First-principles data

With PBE0, we obtain for triclinic La2HfSi2O8F2 in P-1, triclinic a heat of formation of -3.51 eV per atom.

As measured, YC2 (I4/mmm) has a volume of 13.95 Å³/atom (diffraction). With r²SCAN+rVV10, we obtain for tetragonal yttrium dicarbide a V/N of 13.8 Å³/atom.

With r²SCAN, we obtain for monoclinic ordered Mg0.8Zn0.2S in P21, monoclinic a density ρ of 2.44 g/cc, a signed distance to the hull of all other phases (positive above) of 23 meV/atom and a cohesive energy of 3.81 eV per atom.

With r²SCAN, we obtain for tetragonal Ta3Au in P4/nmm, tetragonal (spin-unpolarized) a heat of formation of -0.10 eV per atom.

Calculations on hydrogen in an interstitial position in tetragonal V2Re in I4/mmm, tetragonal with BEEF-vdW (remark: in a cell of 12 atoms) yield a H–host binding energy for a single guest atom of -0.16 eV and a ΔV on adding one H atom of 2.6 Å3.

With r²SCAN, we obtain for orthorhombic lithium metathioborate in Pna21, orthorhombic a heat of formation of -0.90 eV per atom.

Calculations on LuWO5 in C2/c with HSE06 (remark: the magnetic order is undecided) yield a maximum local magnetic moment of 0.85 Bohr magnetons and a μ_0M of 0.09 T.

With HSEsol, we obtain for tetragonal Li2ZrI6 in P42/mnm, tetragonal a calculated energy band gap of 2.09 eV.

With r²SCAN, we obtain for Mg30Pt17Zn2 in P-4m2 a heat of formation of -0.72 eV per atom.

With r²SCAN+rVV10, we obtain for Ca3TaF11 in P-1 a V/N of 12.3 Å³/atom.

Calculations on monoclinic ZnBeGaPN4 in Pc, monoclinic with HSE06 yield a calculated energy band gap of 5.19 eV.

With r²SCAN, we obtain for monoclinic Rb4Nb9O16 in C2/m, monoclinic a calculated energy band gap of 0.00 eV.

With r²SCAN, we obtain for Zr3Sn2C2 in R-3m a V/N of 17.7 Å³/atom.

With r²SCAN, we obtain for monoclinic CaAg3F6 in C2/m, monoclinic a heat of formation of -2.08 eV per atom.

Calculations on a neutral platinum vacancy defect in tetragonal Pd4Pt4Ga in I4/mmm, tetragonal (Pt-rich) with r²SCAN yield a ΔE_f of 0.74 eV.

Calculations on Cs3Mo5RuSb3Se3 in Amm2 with HSE06 yield a calculated energy band gap of 0.60 eV.